Computed values

Tl2Hg3Te4 (space group C2/c) by PBE0 -> computed energy band gap 2.15 eV; vs measured: optical gap = 0.9 eV (at an unstated temperature)
Rb2AgVS4 (space group Fddd) by HSEsol -> computed energy band gap 2.36 eV
SrCu2O2 (space group I41/amd), using the r²SCAN-relaxed structure by PBE0 -> computed energy band gap 3.88 eV; vs measured: optical gap = 3.34 eV (at an unstated temperature, by spectroscopic ellipsometry, on a polycrystal)
zinc(II) selenide, using the r²SCAN-relaxed structure by LAK -> computed energy band gap 2.32 eV; vs measured: band gap = 2.69 eV (direct)
tetragonal lanthanum oxychloride (space group P4/nmm), using the r²SCAN-relaxed structure by CAM-B3LYP -> computed energy band gap 8.84 eV
Pb2V2O5(SeO3)2 (space group P-1), using the r²SCAN-relaxed structure by HSE06 with spin-orbit coupling -> computed energy band gap 3.63 eV; vs measured: Pb2V2O5(SeO3)2 (triclinic): band gap = 2.39 eV
double perovskite strontium yttrium tantalate by r2SCAN+rVV10 -> computed energy band gap 4.43 eV; vs measured: optical gap = 4.7 eV (at room temperature, from the onset of optical absorption)
KBaB5O9 (space group P21/c), on the r2SCAN structure by evGW0 -> computed energy band gap 8.56 eV
Ba2V2Te2O11 (space group P21/m), using the r²SCAN-relaxed structure by r2SCAN0 -> computed energy band gap 5.56 eV
NaV2O5 (space group Pmmn) by PBE0 -> computed energy band gap 2.29 eV; vs measured: optical gap = 0.9 eV (single crystal, 300 K, ellipsometry)
perovskite praseodymium scandate, using the r²SCAN-relaxed structure by PBEsol with ACBN0's U's (remark: 4f levels left out) -> computed energy band gap 6.09 eV; vs measured: band gap = 4.74 eV
pyrochlore yttrium dititanate (space group Fd-3m), using the r²SCAN-relaxed structure by B3LYP -> computed energy band gap 4.75 eV